Nb2NiBi (#11), biaxially strained by +0.5% in the (010) plane by r2SCAN => atomic volume 18 Å^3/atom
Cu8Ge (#139), biaxially strained by +0.5% in the (001) plane by r2SCAN => atomic volume 12 Å^3/atom
Hf4MoSi3 (#140), biaxially strained by +1.6% in the (110) plane by SevenNet-0 (machine-learned potential) => atomic volume 18 Å^3/atom
ordered Hf0.125Zr0.875 (#71) by PBEsol => atomic volume 22 Å^3/atom
Zr4TaC5 (#87) by HSEsol+SOC => atomic volume 12 Å^3/atom
aluminium monoselenide (#225) by SevenNet-l3i5 (machine-learned potential) => atomic volume 20 Å^3/atom
Ag3Au3O4 (#166), +1.2% [0001] uniaxial strain by PBEsol => atomic volume 16 Å^3/atom
Ti5WMn4 (#123) by r2SCAN => atomic volume 14 Å^3/atom
sodium octafluorotantalate (#15), biaxially strained by -2% in the (100) plane by r2SCAN => atomic volume 12 Å^3/atom [experimental value: unstrained Na3TaF8 (C2/c): volume 12.42 Å³/atom (diffraction)]
Sb8Se9 (#166), biaxially strained by -1% in the (0001) plane by rev-vdW-DF2 => atomic volume 27 Å^3/atom
Co7Ni2Cu (#156), under 4 GPa by EAM (force field) => atomic volume 11 Å^3/atom
ordered In0.5Ga0.5As (#74) by r2SCAN => atomic volume 21 Å^3/atom
delafossite silver aluminium oxide (#166), -2.4% [1-100] uniaxial strain by LDA => atomic volume 11 Å^3/atom [experimental value: unstrained AgAlO2 (P63/mmc): volume 11.09 Å³/atom (diffraction)]
ordered Mg0.25Zn0.75Se (#156) by LDA+U => atomic volume 23 Å^3/atom
CN (F-43m) by PBEsol => atomic volume 6 Å^3/atom
ScIn2SiO2 (C2/c), at 1 GPa by SOGGA11 => atomic volume 19 Å^3/atom
Mg4TiSnO8 (P-1), -1% biaxial strain in the (001) plane by PBEsol => atomic volume 12 Å^3/atom
CoPdGeSi3 (#160) by r2SCAN => atomic volume 15 Å^3/atom
Pb6SSe4Te (#156) by PBEsol => atomic volume 29 Å^3/atom
Sr2LiO2I (R-3m) by SevenNet-l3i5 (machine-learned potential) => atomic volume 24 Å^3/atom
Al3PAsSb (#156) by PBEsol+D3(BJ) => atomic volume 23 Å^3/atom
Ge2SnS2Te (P3m1) by PBEsol => atomic volume 23 Å^3/atom
Ruddlesden–Popper K3Cd2F7 (#139) by r2SCAN => atomic volume 18 Å^3/atom
Au3AgIn3Sb2 (#119), biaxially strained by -1% in the (110) plane by r2SCAN => atomic volume 24 Å^3/atom